DFT results

In experiments on unstrained TaSi2 (P6422), the band gap is 0 eV (a metal, no gap). Within optPBE-vdW, tantalum disilicide (TaSi₂) in Fddd (+2.25% shear deformation between [100] and [001]) is found to have a computed band gap Eg of 0.00 eV. Within SevenNet-0 (machine-learned potential), Ba₂PtAgN in P4/mmm is found to have a stiffness matrix element C44 of 14.94 GPa, a Poisson's ratio (Voigt–Reuss–Hill average) of 0.351, a polycrystalline P-wave velocity of 3.991 km/s, an aggregate shear-wave velocity VS of 1.913 km/s and a Debye temperature ΘD from the average sound velocity of 209.9 K. Within r2SCAN, Ga₃Al₂P₃As₂ in Imm2 (lattice fixed to that of In₃Al₂P₃As₂) (remark: without LO-TO splitting) is found to have an ω_max(Γ) of 390 cm^-1. Experiment gives unstrained CdSe (P63mc) a volume of 28.05 Å³/atom (diffraction). Within BEEF-vdW, wurtzite cadmium(II) selenide in P6₃mc ((101̄0) in-plane biaxial strain of +0.5%) is found to have an average volume per atom of 30.7 A^3/atom. BaSi₆N₈O in Imm2 (P = 9 GPa) was studied in AM05, where its computed band gap Eg equals 4.36 eV. Within r2SCAN, ordered Sr₀.₇₅Ca₀.₂₅Cl₂ in Pm3̄m is found to have a CBM effective mass of 0.59 mₑ. Within LDA, NaHSe in P21/m is found to have a K0 of 24 GPa. TiCoGe in P6̄2m ((0001) in-plane biaxial strain of +2.4%) was studied in BEEF-vdW, where its average volume per atom equals 14.1 A^3/atom. Nb2Mo5W in I4/mmm was studied in PBEsol, where its DOS within ~0.4 eV of EF equals 0.520 states/eV per atom, its G_Hill equals 113.9 GPa, its Young's modulus (Voigt–Reuss–Hill average) equals 298.2 GPa, its highest zone-center phonon frequency of the computed cell equals 277.7 cm^-1, its mixing enthalpy with respect to P4/mmm NbW₃ and P4/mmm NbMo₃ equals -11.16 meV/atom and its Poisson's ratio (Voigt–Reuss–Hill average) equals 0.309. Within SevenNet-l3i5 (machine-learned potential), Sc2Se2O6ClF in Pm is found to have a K0 of 38 GPa. Within r2SCAN, La4O4BrClI2 in I4mm (remark: doubtful: it relaxed to a cell whose proportions differ from the given one's by over 8%) is found to have a computed band gap Eg of 3.91 eV. Within PBEsol, AlSiCN in P3m1 ((0001) in-plane biaxial strain of -2.4%) is found to have an average volume per atom of 10.0 A^3/atom. Within PBEsol, BaNiZn in P6₃/mmc (remark: without LO-TO splitting) is found to have an ω_max(Γ) of 188 cm^-1. Within MACE-MPA-0 (machine-learned potential), AuB₄ in R3̄m (remark: doubtful: the cell is unstable against strain in DFT) is found to have a stiffness matrix element C44 of 24.89 GPa, a Poisson's ratio (Voigt–Reuss–Hill average) of 0.375, a polycrystalline P-wave velocity of 5.653 km/s, an aggregate shear-wave velocity VS of 2.525 km/s and a Debye temperature ΘD from the average sound velocity of 410.0 K. HfMoGe₄ in C2/m was studied in PBEsol, where its DOS within ~0.2 eV of EF equals 0.302 states/eV per atom. Nb6TeSe in Pm-3 was studied in LDA, where its computed band gap Eg equals 0.00 eV.